Ga2Ge2O7 (#14) / HSE06 hybrid DFT / lattice constant a 4.989 Å / lattice constant b 9.716 Å / lattice constant c 5.615 Å
Pd5InGe (#123), Cu_{Pd} (12-fold site), 1/20 substitution / r2SCAN meta-GGA / lattice constant a 4.023 Å / lattice constant c 6.928 Å / mean distance from the doped site to its 12 nearest neighbours 2.813 Å / change in volume per atom -0.568 %
L12 TaCo3 (Pm-3m), Al substituting for Co, 1 in 24 / r2SCAN meta-GGA / density of states within about 0.4 eV of the Fermi level 0.755 states/eV per atom
Ga2AlB2As5 (#160), (11-20) slab, 7.5-Å-thick slab / PET-OMAD-S (machine-learned potential) / surface energy 0.55 J/m2
wurtzite AlP (#186) / revTPSS / calculated smallest direct gap 2.635 eV; vs measured: AlP (F-43m): smallest direct gap 3.62 eV (experimental value from Madelung's handbook)
Zn3V2O8 (#166) / SOGGA11 / volume 11.8 Å³/atom
SnSi5N8 (Pm), Ge substituting for Si (site 5 of 5), 1 in 10 / r2SCAN meta-GGA / lattice constant a 7.772 Å / lattice constant b 2.998 Å / lattice constant c 7.899 Å / mean distance from the doped site to its 4 nearest neighbours 1.869 Å / change in volume per atom 1.562 %
Na2TlInS4 (P2/m), Hg substituting for Tl, 1 in 4 / r2SCAN meta-GGA / lattice constant a 6.772 Å / lattice constant b 3.829 Å / lattice constant c 7.045 Å / mean distance from the doped site to its 6 nearest neighbours 2.701 Å / change in volume per atom -0.189 %
L12 Ag3In / HISS (remark: doubtful) / density of states within about 0.4 eV of the Fermi level 0.272 states/eV per atom
In2SeS (#10) / r2SCAN meta-GGA / hole mass (harmonic mean over directions) 0.335 m_e
La2AuCu4Sn3 (C222), Li substituting for Cu (site 1 of 3), 1 in 12 / DFT (PBEsol) / substitution energy -0.31 eV
SrO3 (Aea2), (100) surface, 11.7 Å film / r2SCAN+SOC / ionization energy 4.29 eV